Computed values

1. Zr2Cu2GaAl [P-6m2]: SG4 mean atomic volume 16.3 Å3/atom
2. Ta$_{2}$CaO$_{6}$ [P4/mmm]: SOGGA mean atomic volume 13.4 Å3/atom [measured: Ta2CaO6 (Pnma): volume 12.41 Å³/atom (diffraction)]
3. Pb4O2SBr2 [C2/m]: DFT-PBEsol mean atomic volume 24.9 Å3/atom
4. 1T-PdSe$_{2}$, under an applied pressure of 15 GPa: r2SCAN-L mean atomic volume 17.6 Å3/atom [measured: PdSe2 (Pbca) at ambient pressure: volume 21.20 Å³/atom (diffraction)]
5. dolomite-type MgSrC$_{2}$O$_{6}$: MACE-MPA-0 (machine-learned potential) mean atomic volume 11.9 Å3/atom
6. CrTa$_{4}$ [R$\bar{3}$m]: DFT-PBEsol mean atomic volume 16.4 Å3/atom
7. ZnBeSe$_{2}$ [Pmc2$_{1}$]: MACE-MPA-0 (machine-learned potential) mean atomic volume 20.6 Å3/atom
8. RbK5OTe2 [I4mm]: DFT-PBEsol mean atomic volume 33.5 Å3/atom
9. MoZr [P4/nmm]: vdW-DF-cx mean atomic volume 18.4 Å3/atom
10. ordered Mg$_{0.2}$Zn$_{0.8}$S$_{0.6}$Te$_{0.4}$ [R3m]: hybrid DFT (HSE06) mean atomic volume 24.1 Å3/atom
11. Pd$_{3}$Hf [Pm$\bar{3}$m]: hybrid DFT (HSE06) mean atomic volume 15.8 Å3/atom [measured: Pd3Hf (P63/mmc): volume 15.57 Å³/atom (diffraction)]
12. Ti2RuPtGa2 [P-6m2]: SevenNet-l3i5 (machine-learned potential) mean atomic volume 15.2 Å3/atom